{"formula": "monoclinic Sb₃AsSeS₂", "sg": "Cm", "xc": "r2SCAN+rVV10", "remark": "doubtful: two programs disagree under rev-vdW-DF2", "unit cell dimension c [Å]": 6.281}
{"formula": "hexagonal Co₃Ti₃Ge₂Si", "sg": "P6̄2m", "case": "-3% [112̄0] uniaxial strain", "xc": "DFT (PBEsol)", "V/N [Å³ per atom]": 12.9}
{"formula": "TiV4Nb", "sg": "F-43m", "xc": "OFR2", "electronic DOS in a window of about ±0.2 eV centered on the Fermi energy [states/eV per atom]": 1.940}
{"formula": "InGa7Se5S3", "sg": "P3m1", "case": "-4.5% biaxial strain in the (0001) plane", "xc": "HSE12s", "theoretical E_g [eV]": 2.33}
{"formula": "monoclinic ZnSn₂BeTe₄", "sg": "C2/m", "case": "biaxially strained by -1% in the (001) plane", "xc": "MACE-MPA-0 (machine-learned potential)", "V/N [Å³ per atom]": 26.2}
{"formula": "α-tungsten(VI) oxide", "sg": "P4/ncc", "case": "-1.5% [001] uniaxial strain", "xc": "PET-OMAD-S (machine-learned potential)", "V/N [Å³ per atom]": 13.6, "experiment": "unstrained WO3 (P4/ncc): volume = 13.74 Å³/atom (diffraction)"}
{"formula": "monoclinic Nb₂Ta₂Ti₂C₃", "sg": "C2/m", "xc": "optB88-vdW", "remark": "doubtful: it includes the strain energy of another functional's geometry", "formation energy [eV/atom]": -0.65}
{"formula": "cubic Ba₄AsS₃", "sg": "Pm3̄m", "case": "biaxially strained by +2.4% in the (111) plane", "xc": "DFT (PBEsol)", "electronic DOS in a window of about ±0.2 eV centered on the Fermi energy [states/eV per atom]": 0.530, "E_strained − E_unstrained [meV/atom]": 6.913, "mean in-plane stress σ_∥ (positive = tensile) [GPa]": 1.414}
{"formula": "monoclinic CuAuCs₂Te₂", "sg": "C2/m", "xc": "PET-OMat-S+D3(BJ) (machine-learned potential)", "remark": "without LO-TO splitting", "top zone-centre optical mode [1/cm]": 260}
{"formula": "tetragonal NiY₅Se₄", "sg": "I4/m", "case": "biaxially strained by +0.8% in the (001) plane", "xc": "HSE06 hybrid DFT", "V/N [Å³ per atom]": 23.9}
{"formula": "GeBiSbTe₄", "case": "2D sheet, strained +1.2% along both in-plane axes", "xc": "DFT (PBEsol)", "theoretical E_g [eV]": 0.25}
{"formula": "Na2Li2SeTe", "sg": "P4mm", "xc": "MN12-SX", "theoretical E_g [eV]": 3.07}
{"formula": "Al4As3N", "sg": "Pm-3m", "xc": "PET-OMat-S (machine-learned potential)", "formation energy [eV/atom]": 0.03}
{"formula": "cubic Al₆Mn₂CeLa", "sg": "Fm3̄m", "xc": "PBEsol+SOC", "theoretical E_g [eV]": 0.00}
{"formula": "trigonal ZnHg₂Te₃", "sg": "P3̄m1", "xc": "DFT (PBEsol)", "formation energy [eV/atom]": -0.10}
{"formula": "trigonal BiPd₂Te₃", "sg": "P3̄m1", "xc": "HSE06 hybrid DFT", "electronic DOS in a window of about ±0.4 eV centered on the Fermi energy [states/eV per atom]": 0.415}
{"formula": "tetragonal Ir₄La₂Si₄ON", "sg": "P4/mmm", "xc": "DFT (PBEsol)", "formation energy [eV/atom]": -1.32}
{"formula": "trigonal AlHgCsF₆", "sg": "P312", "xc": "SCAN", "remark": "doubtful: it includes the strain energy of another functional's geometry", "formation energy [eV/atom]": -2.91}
{"formula": "monoclinic BiYK₂S₄", "sg": "P2/m", "xc": "DFT (PBEsol)", "formation energy [eV/atom]": -1.38}
{"formula": "hexagonal CdPd₃", "sg": "P6₃/mmc", "xc": "HSE06 hybrid DFT", "electronic DOS in a window of about ±0.2 eV centered on the Fermi energy [states/eV per atom]": 0.513}
{"formula": "tetragonal SnWSr₄O₈", "sg": "P4/mmm", "case": "ε = +4.5% along [100], all other strain components zero", "xc": "r2SCAN meta-GGA", "mean nearest-neighbour (NN) spacing [Å]": 2.161, "minimum first-shell distance around W [Å]": 1.990, "longest W–neighbour distance in the first coordination sphere [Å]": 2.080}
{"formula": "tetragonal PbSr₄Te₅", "sg": "I4/mmm", "xc": "DFT (PBEsol)", "remark": "doubtful", "directionally averaged hole effective mass (harmonic mean) [m₀]": 0.211}
{"formula": "orthorhombic NbCs₃Se₂Te₂", "sg": "Fmm2", "xc": "PBEsol+D3(BJ)", "m_e* [m₀]": 0.91}
{"formula": "Ag2Te3", "sg": "R-3m", "xc": "r2SCAN+D3(BJ)", "a-axis length [Å]": 4.166, "unit cell dimension c [Å]": 25.27, "density [g/cc]": 7.851, "mean nearest-neighbour (NN) spacing [Å]": 2.865}